Simulation summary

| Formula | Space group | System | measured | Functional | Remark | Result |
|---|---|---|---|---|---|---|
| Al1 S1 | No. 186 | in the GaS lattice | - | PBEsol+D3(BJ) | - | hole mass (harmonic mean over directions) 0.529 m_e |
| Bi1 Ce1 Cu1 | No. 216 | - | - | GGA-PBEsol | doubtful | energy of formation -0.35 eV/atom |
| ordered Sc0.25In0.75N | No. 8 | under biaxial strain of +0.8% in the (001) plane | - | GGA-PBEsol | - | energy relative to the unstrained cell 1.112 meV/atom; mean in-plane stress, positive in tension 1.582 GPa |
| 1T-SnSe2 | - | [11-20] axis strained uniaxially by +1.5% | unstrained SnSe2 (P-3m1): volume 25.74 Å³/atom (diffraction) | PBE+D3 | - | volume 27.0 Å³/atom |
| Ge1 O8 Si2 Sn1 | No. 35 | - | - | HSE06@PBE | - | calculated smallest direct gap 4.354 eV |
| SnMgO2 | Cm | - | - | PBE+D3(BJ) | - | hole mass (harmonic mean over directions) 0.981 m_e |
| ordered In0.5Ga0.5S | - | freestanding sheet, in the InGaSe2 lattice | - | r²SCAN | doubtful | electron affinity 4.92 eV |
| Hf2 O6 Pb1 Sr1 | No. 123 | - | - | MACE-MPA-0 (machine-learned potential) | - | elastic constant C44 74.90 GPa; Poisson's ratio (Hill average) 0.272; longitudinal speed of sound in a polycrystal 5.759 km/s; transverse speed of sound in a polycrystal 3.221 km/s; elastic Debye temperature 440.1 K |
| Ba1 O3 Sr1 Zn1 | No. 44 | - | - | GGA-PBEsol | - | density 5.780 g/cm³; mean distance to the nearest neighbour 2.196 Å; lattice constant a 3.608 Å; lattice constant b 4.146 Å; lattice constant c 13.00 Å; mean distance from the Zn site to its 4 nearest neighbours 2.034 Å |
| Ag1 K5 Se3 | No. 189 | - | - | PET-OMat-S (machine-learned potential) | - | energy of formation -0.86 eV/atom |
| Hf1 N1 | No. 194 | initial structure: P63/mmc | - | GGA-PBEsol | - | density of states within about 0.2 eV of the Fermi level 0.238 states/eV per atom; mean Fermi velocity 7.359 10⁵ m/s |
| As1 Ca1 Na1 O4 | No. 62 | - | - | LDA | - | calculated band gap 3.47 eV |
| Mg2 N4 Si1 Sn1 | No. 82 | [100] axis strained uniaxially by -0.75% | - | GGA-PBE | - | energy relative to the unstrained cell 0.299 meV/atom; uniaxial stress, positive in tension -0.999 GPa |
| wurtzite BP | No. 186 | - | BP (F-43m): volume 11.68 Å³/atom (diffraction) | GGA-PBEsol | - | volume 11.5 Å³/atom |
| Ge5 N8 Zr1 | No. 166 | - | - | LDA | - | volume 10.4 Å³/atom |
| ordered Ge0.625Si0.375 | No. 156 | - | - | r²SCAN | - | calculated band gap 0.37 eV |
| C5 Si4 Ti1 | No. 160 | under biaxial strain of -1% in the (0001) plane | - | GGA-PBEsol | - | volume 10.7 Å³/atom |
| MnIn2O4 | Fd-3m | - | - | PET-OMat-S (machine-learned potential) | - | lowest optical phonon at the zone centre (negative if imaginary) 79.52 cm⁻¹ |
| Hf2ZrCr2N5 | R3m | - | - | GGA-PBEsol | - | energy of formation -1.36 eV/atom |
| Ni | No. 229 | - | Ni (Fm-3m): ordered moment 0.62 μB (for Ni, neutron scattering) | GGA-PBE | - | density of states within about 0.2 eV of the Fermi level 1.583 states/eV per atom; mean Fermi velocity 2.783 10⁵ m/s; spin polarisation near the Fermi level -62.72 %; largest spin moment on one atom 0.585 μB |
| GaAl5PSb4As | Pm | +1.5% biaxial strain in the (100) plane | - | GGA-PBE | - | hole mass (harmonic mean over directions) 0.141 m_e; energy relative to the unstrained cell 4.221 meV/atom; mean in-plane stress, positive in tension 1.640 GPa |
| cubic NbN | - | in the HfN lattice | - | revPBE | - | density of states within about 0.2 eV of the Fermi level 0.539 states/eV per atom; mean Fermi velocity 7.720 10⁵ m/s |
| Li4YTaO6 | C2 | +2.4% uniaxial strain along [100] | - | SevenNet-0 (machine-learned potential) | - | volume 10.7 Å³/atom |
| L12 TiZn3 | - | - | volume 15.20 Å³/atom (diffraction) | LDA | - | volume 13.8 Å³/atom |
| Al5 In1 P6 | No. 157 | - | - | r²SCAN | - | bulk modulus 86 GPa |
| CdPbAs2 | Aem2 | - | - | PET-OMAD-S (machine-learned potential) | without LO-TO splitting | top optical phonon 207 cm-1 |
| ordered Sn0.4Ge0.3Si0.3 | No. 44 | - | - | revTPSS | doubtful | density of states within about 0.2 eV of the Fermi level 0.075 states/eV per atom |
| ordered Mg0.75Zn0.25 | No. 221 | - | - | PW91 | - | calculated band gap 0.00 eV |
| PbSi9 | I-4m2 | - | - | GGA-PBEsol | - | energy of formation 0.14 eV/atom |
| cubic GeTe | Fm-3m | - | - | GGA-PBEsol | - | calculated smallest direct gap 0.194 eV |
| ordered In0.5Al0.5N | No. 156 | uniaxial ε_[0001] = -4.5%, ε⊥ = 0 | - | GGA-PBEsol | - | lowest optical phonon at the zone centre (negative if imaginary) 142.5 cm⁻¹ |
| Ni1 O1 | No. 166 | [0001] axis strained uniaxially by +1.2% | unstrained Ni1 O1 (Fm-3m): volume 9.12 Å³/atom (diffraction) | GGA-PBEsol | - | volume 8.8 Å³/atom |